DFT results

At the hybrid DFT (HSE06) level, TlBiSe2 (R-3m) shows a theoretical minimum direct band gap of 0.50 eV. According to hybrid DFT (HSE06), rhombohedral La₆IrO₁₂ (R-3) has a theoretical minimum direct band gap of 2.29 eV. According to hybrid DFT (HSE06), orthorhombic In₂AlN₃ (Cmc2₁) has a theoretical minimum direct band gap of 2.07 eV and a theoretical Eg (with SOC) of 2.07 eV. At the hybrid DFT (HSE06) level, Bi2S6O21 (P-1) shows a theoretical minimum direct band gap of 5.98 eV and a theoretical Eg (with SOC) of 4.77 eV. As measured, NaAsS2 (P21/c) has a band gap of 2.23 eV and a density of 2.86 g/cm³ (monoclinic, directly measured density). According to r2SCANh, monoclinic NaAsS₂ (P2₁/c) has a theoretical minimum direct band gap of 2.05 eV, a theoretical Eg (with SOC) of 2.05 eV and a ρ_calc of 2.85 g/cm3. At the hybrid DFT (HSE06) level, orthorhombic SrAu₂SiSe₄ (C222₁) shows a theoretical minimum direct band gap of 1.75 eV and a theoretical Eg (with SOC) of 1.27 eV. At the hybrid DFT (HSE06) level, monoclinic Gd₂MgPtO₆ (P2₁/c) shows a theoretical minimum direct band gap of 3.91 eV and a theoretical Eg (with SOC) of 3.83 eV. At the hybrid DFT (HSE06) level, rhombohedral YInSe₃ (R3m) shows a theoretical minimum direct band gap of 1.51 eV and a theoretical Eg (with SOC) of 1.36 eV. According to hybrid DFT (HSE06), cubic LiPa₃O₈ (Pm-3m) has a theoretical minimum direct band gap of 4.28 eV. According to hybrid DFT (HSE06), orthorhombic YInS₃ (Pnma) has a theoretical minimum direct band gap of 2.01 eV and a theoretical Eg (with SOC) of 1.95 eV. According to hybrid DFT (HSE06), monoclinic RbKCO₃ (C2/c) has a theoretical minimum direct band gap of 5.45 eV, a theoretical Eg (with SOC) of 5.45 eV, a ρ_calc of 3.01 g/cm3 and a formation energy with respect to competing phases of -5 meV/atom. At the hybrid DFT (HSE06) level, rhombohedral TlErTe₂ (R-3m) (remark: 4f levels left out) shows a theoretical minimum direct band gap of 2.01 eV. At the hybrid DFT (HSE06) level, orthorhombic Sr₄AlTaO₈ (Cmmm) shows a theoretical minimum direct band gap of 5.14 eV. At the hybrid DFT (HSE06) level, tetragonal TiSn₂O₆ (P-42₁m) shows a theoretical minimum direct band gap of 3.72 eV, a ρ_calc of 6.15 g/cm3 and a formation energy with respect to competing phases of 37 meV/atom. According to hybrid DFT (HSE06), monoclinic Y₂HgO₄ (C2/m) has a theoretical minimum direct band gap of 3.82 eV and a theoretical Eg (with SOC) of 3.73 eV. At the hybrid DFT (HSE06) level, orthorhombic Rb₂AgNbTe₄ (Fddd) shows a theoretical minimum direct band gap of 1.92 eV. At the hybrid DFT (HSE06) level, Ag2TiO3 (C2/m) shows a theoretical minimum direct band gap of 2.43 eV, a theoretical Eg (with SOC) of 2.41 eV, a ρ_calc of 6.48 g/cm3 and a formation energy with respect to competing phases of 23 meV/atom. According to r2SCAN+rVV10, triclinic Cu₂ZnSiTeS₃ (P1) has a theoretical minimum direct band gap of 1.51 eV. At the hybrid DFT (HSE06) level, rhombohedral Sr₃Ga₄O₉ (R32) shows a theoretical minimum direct band gap of 4.15 eV and a theoretical Eg (with SOC) of 4.08 eV. Experiment gives BaTaO2N (alloy, Pm-3m) a band gap of 1.87 eV (diffuse reflectance). According to hybrid DFT (HSE06), tetragonal BaTaO₂N (P4/mmm) has a theoretical minimum direct band gap of 1.55 eV and a theoretical Eg (with SOC) of 1.44 eV. Measurements on Li2ZrO3 (C2/c) find a smallest direct gap of 5.5 eV (powder, UV-vis diffuse reflectance). At the hybrid DFT (HSE06) level, monoclinic Li2ZrO3 (C2/c) shows a theoretical minimum direct band gap of 5.52 eV. At the hybrid DFT (HSE06) level, monoclinic Sr₂Cd₂P₃ (C2/m) shows a theoretical minimum direct band gap of 1.10 eV and a theoretical Eg (with SOC) of 1.10 eV. According to hybrid DFT (HSE06), PbFeO(BO3) (Pnma) has a theoretical minimum direct band gap of 3.57 eV and a theoretical Eg (with SOC) of 3.51 eV. According to hybrid DFT (HSE06), cubic Sr₄Ga₆O₁₂Te (I-43m) has a theoretical minimum direct band gap of 3.15 eV and a theoretical Eg (with SOC) of 2.96 eV.